## hcp Sc
r2SCAN meta-GGA results
density of electronic states g(E) within roughly 0.2 eV on either side of the Fermi level: 1.930 states/eV per atom
⟨vF⟩: 2.327 10⁵ m/s
shear modulus (VRH average): 27.99 GPa
E_Hill: 71.82 GPa
Poisson's ratio from the Hill-averaged bulk and shear moduli: 0.283
polycrystalline P-wave velocity: 5.553 km s⁻¹
experimental value: shear modulus 29.4 GPa (α, hcp, 300 K), Young's modulus 74.4 GPa (hexagonal), Poisson's ratio 0.28 (α), longitudinal speed of sound 5.57 km/s (polycrystal, transducer transit time)

## SnTiBr6 (C2/m)
DSH results
computed direct band gap: 1.921 eV

## Bi1 Co2 Ga1 Nb2 (I-42d, #122)
HSE06 hybrid DFT results
formation energy per atom: -0.1 eV/atom

## Co2 Fe9 Pd1 (P4/mmm, #123)
EAM (force field) results
V/N: 12 Å³ per atom

## O3 Si1 Sr1 (Pm-3m, #221)
DFT-LDA results
directionally averaged hole effective mass (harmonic mean): 0.854 m_0

## hexagonal TaB₂
DFT (PBEsol) results
a-axis lattice constant: 3.089 Å
c-axis lattice parameter: 3.287 Å
volumetric mass density: 12.39 g cm⁻³
⟨dNN⟩: 1.997 Å
experimental value: a = 3.08, c = 3.27 Å (AlB2 type), density 12.5 g/cm³ (given as specific gravity)

## Cs1 N2 Sb1 (Fd-3m, #227)
r2SCAN meta-GGA results
remark: doubtful
directionally averaged hole effective mass (harmonic mean): 1.513 m_0

## H4NiO2I2 (Pmna), at 2.5 GPa
GW (G0W0 from r²SCAN) results
threshold energy for strong absorption (10 per micrometer): 4.473 eV
optical reflectivity at a wavelength of 589 nm: 10.93 %
n at 589 nm: 1.988
k at 589 nm: 0.000
k at 193 nm: 0.295

## Ga2 Ge1 In2 O8 (C2/m, #12), -1% biaxial strain in the (001) plane
MACE-MPA-0 (machine-learned potential) results
energy difference ΔE with respect to the unstrained lattice: 2.005 meV/atom
mean in-plane stress (negative in compression): -2.490 GPa

## Bi2 Pr1 Zn3 (P-3m1, #164), +1.2% biaxial strain in the (0001) plane
PET-OMat-S (machine-learned potential) results
V/N: 24 Å³ per atom

## Zr2WHf2C5 (R-3m), on the lattice of Zr2WTi2C5
r²SCAN+SOC results
density of electronic states g(E) within roughly 0.4 eV on either side of the Fermi level: 0.196 states/eV per atom

## Hf2WRu3Si3 (Amm2)
PET-OMat-S (machine-learned potential) results
lowest ω_opt(Γ) (< 0 if imaginary): 81.08 cm⁻¹